Computed values

In experiments on SbSeI (Pnma), the formation enthalpy is -77.31 kJ/mol (powder, 298 K, electromotive force). SbSeI in Pnma was studied in vdW-DF2, where its E_form equals -0.31 eV per atom. When Ni2SiO4 (Fd-3m) is measured, the bulk modulus is 227 GPa (spinel, K' fixed at 4). Within optB88-vdW, Ni2SiO4 spinel is found to have a bulk modulus of 207 GPa. In experiments on Ba2GdInSe5 (Cmc21), a = 4.269, b = 18.79, c = 13.269 Å (153 K, diffraction, on the paper's own axes). Within revPBE, Ba2GdInSe5 in Cmc21 is found to have a lattice constant a of 4.359 Å, a cell parameter along the b axis of 19.511 Å and a lattice constant c of 13.629 Å. In the lab, Na3PS4 (P-421c) shows a band gap of 4.05 eV (powder, UV-vis diffuse reflectance). tetragonal Na3PS4 in P-42_1c was studied in HSEsol, where its calculated band gap E_g equals 3.31 eV. In experiments on Lu5Ge3 (P63/mcm), a = 8.24, c = 6.17 Å (hexagonal). Lu5Ge3 in P6_3/mcm was studied in r2SCAN+D4, where its lattice constant a equals 8.226 Å and its lattice constant c equals 6.170 Å. Experimentally, SrFe12O19 (P63/mmc) has a saturation moment per atom of 0.644 μB (magnetoplumbite). Within PBE, M-type hexaferrite SrFe12O19 (remark: in its own antiferromagnetic order) is found to have a total magnetic moment per atom of 0.00 μB/atom. Nd3Te4 in I-43d was studied in HSE06+D3, where its E_form equals -1.76 eV per atom. tetragonal Na3SbS4 in P-421c was studied in PBE (remark: the highest of several in any direction), where its LO(Γ) frequency equals 381 cm-1. Within r2SCAN0, RTA (RbTiO(AsO4)) is found to have a calculated direct band gap of 6.07 eV. As measured, Ba2YInSe5 (Cmc21) has a band gap of 2.31 eV (powder, diffuse reflectance). Ba2YInSe5 in Cmc21 (on the r2SCAN+rVV10 structure) was studied in G0W0 and the Wannier-Mott model, for the lowest exciton, which may be dark or indirect (remark: with the binding by the Wannier–Mott model), where its calculated optical band gap equals 2.46 eV. In the lab, Mg2Si (Fm-3m) shows a Debye temperature of 450 K. Mg2Si in Fm-3m was studied in HSE06+D3, where its T_D equals 615 K. When Cs2MgGe3Se8 (P212121) is measured, the band gap is 2.04 eV (orthorhombic). Cs2MgGe3Se8 in P2_12_12_1 (r2SCAN+rVV10 optimized structure) was studied in LAK, where its calculated band gap E_g equals 2.15 eV. η-TiNi3 in P63/mmc was studied in revPBE, where its C33 equals 343 GPa, its C44 equals 81.0 GPa and its C66 equals 97.7 GPa. In experiments on ZnF2 (P42/mnm), a = 4.72, c = 3.14 Å (rutile). tetragonal ZnF2 was studied in r2SCAN+D3, where its lattice constant a equals 4.689 Å and its lattice constant c equals 3.122 Å. When SmRh2 (Fd-3m) is measured, a = 7.537 Å (powder X-ray diffraction at room temperature). Within PBE+D3, SmRh2 in Fd-3m is found to have a lattice constant a of 7.526 Å. When CsLu7Se11 (Cmce) is measured, a = 15.849, b = 13.858, c = 19.509 Å (293 K, diffraction, on the paper's own axes). Within HSE06, CsLu7Se11 in Cmce is found to have a lattice constant a of 16.072 Å, a cell parameter along the b axis of 13.952 Å and a lattice constant c of 19.646 Å.